{"compound": "TaNiSi", "space_group": "F4̄3m", "method": "PBE", "volume [Å³/atom]": 15}
{"compound": "lutetium niobate", "space_group": "P4̄m2", "system": "under an applied pressure of 12 GPa", "method": "mBJ", "remark": "doubtful", "electron effective mass [m_e]": 0.89}
{"compound": "boron nitride", "system": "two-dimensional structure", "method": "PET-OMAD-S (machine-learned potential)", "remark": "without LO-TO splitting", "highest zone-center phonon [cm-1]": 1338}
{"compound": "Sr2AgAuP2", "space_group": "P-6m2", "method": "PET-OMat-S (machine-learned potential)", "elastic constant C44 [GPa]": 28.89}
{"compound": "rock-salt titanium carbide", "system": "(111) in-plane biaxial strain of +2%", "method": "PBEsol", "lattice constant a [Å]": 4.335, "density [g/cm³]": 4.887, "mean distance to the nearest neighbour [Å]": 2.167, "shortest distance from Ti to its first shell of neighbours [Å]": 2.167, "longest distance from Ti to its first shell of neighbours [Å]": 2.167, "strain normal to the (111) plane [%]": -1.246, "observed": "unstrained TiC (Fm-3m): density 4.9 g/cm³ (whisker); unstrained TiC (rock-salt (B1), Fm-3m): a = 4.328 Å (diffraction database reference)"}
{"compound": "HfZr2TiO8", "space_group": "C222", "system": "+1.6% uniaxial strain along [001]", "method": "PBEsol", "lattice constant a [Å]": 5.512, "lattice constant b [Å]": 10.34, "lattice constant c [Å]": 5.654, "density [g/cm³]": 5.533, "mean distance to the nearest neighbour [Å]": 2.008, "shortest distance from Zr to its first shell of neighbours [Å]": 2.036}
{"compound": "Sn₂Sb₂Se₅", "space_group": "Cm", "system": "-3% axial strain along [100] at fixed cross-section", "method": "SevenNet-0 (machine-learned potential)", "energy relative to the unstrained cell [meV/atom]": 3.394, "uniaxial stress, positive in tension [GPa]": -1.303}
{"compound": "MgCdTe2", "space_group": "P-4m2", "method": "PBEsol", "lowest optical phonon at the zone centre (negative if imaginary) [cm⁻¹]": 42.56}
{"compound": "Sn₃As₄", "space_group": "Fd3̄m", "method": "LAK", "remark": "doubtful: it includes the strain energy of another functional's geometry", "energy relative to the P63/m structure [meV/atom]": -6.54}
{"compound": "MgZnO₂", "space_group": "R3̄m", "method": "LDA", "formation energy [eV/atom]": -2.2}
{"compound": "zinc metasilicate", "space_group": "R32", "system": "+3.6% uniaxial strain parallel to [0001]", "method": "rigid-ion Morse (force field)", "energy relative to the unstrained cell [meV/atom]": 15.20, "uniaxial stress, positive in tension [GPa]": 15.08}
{"compound": "In3GaSb4", "space_group": "P-43m", "method": "MACE-MPA-0 (machine-learned potential)", "remark": "without LO-TO splitting", "highest zone-center phonon [cm-1]": 187}
{"compound": "TaW₆", "space_group": "I4/mmm", "method": "EAM (force field)", "shear modulus (Hill average) [GPa]": 141.6, "Young's modulus (Hill average) [GPa]": 365.1, "elastic constant C11 [GPa]": 465.9, "elastic constant C12 [GPa]": 199.8, "elastic constant C13 [GPa]": 201.3, "elastic constant C33 [GPa]": 462.2}
{"compound": "Li₂BiSbO₆", "space_group": "R3", "method": "PBE", "remark": "doubtful: it includes the strain energy of another functional's geometry", "formation energy [eV/atom]": -1.4}
{"compound": "CoCrGe₂", "space_group": "P2₁", "method": "PBEsol", "density of states within about 0.2 eV of the Fermi level [states/eV per atom]": 0.765, "spin polarisation near the Fermi level [%]": -16.04, "largest spin moment on one atom [μB]": 0.716}
{"compound": "hafnium oxide", "space_group": "P3₂21", "method": "PBE", "energy relative to the rutile structure [meV/atom]": 251.2}
{"compound": "BaPbZr₂O₆", "space_group": "Pmm2", "method": "SevenNet-0 (machine-learned potential)", "remark": "without LO-TO splitting", "highest zone-center phonon [cm-1]": 750}
{"compound": "LiInHf2O6", "space_group": "Pmm2", "system": "at 3 GPa", "method": "PBEsol", "longest distance from O to its first shell of neighbours [Å]": 2.298, "change in volume [%]": -3.078}
{"compound": "Li₂TaAsO₆", "space_group": "R3", "method": "PBE", "hole mass (harmonic mean over directions) [m_e]": 2.372, "shear modulus (Hill average) [GPa]": 112.5, "Young's modulus (Hill average) [GPa]": 270.1, "elastic constant C11 [GPa]": 283.1, "elastic constant C12 [GPa]": 50.39}
{"compound": "Ga₂NP", "space_group": "R3m", "method": "LAK", "density of states within about 0.2 eV of the Fermi level [states/eV per atom]": 0.041}
{"compound": "In3GaP4", "space_group": "Pmm2", "system": "-1.5% biaxial strain in the (001) plane", "method": "HSE06@PBE", "calculated smallest direct gap [eV]": 1.607, "observed": "In0.75Ga0.25P (P63mc): band gap 1.6 eV (nanostructure, 10 K, photoluminescence assigned to band-to-band emission)"}
{"compound": "rock-salt VH", "space_group": "Fm-3m", "method": "LDA", "remark": "without LO-TO splitting", "highest zone-center phonon [cm-1]": 1069}
{"compound": "titanium orthosilicate", "space_group": "Cmmm", "method": "LDA", "bulk modulus [GPa]": 276}
{"compound": "In₄NPAs₂", "space_group": "Cm", "system": "ordering with Cm symmetry, 46% of pairs unlike", "method": "PBE", "remark": "doubtful: it relaxed to a cell whose proportions differ from the given one's by over 8%", "volume [Å³/atom]": 25}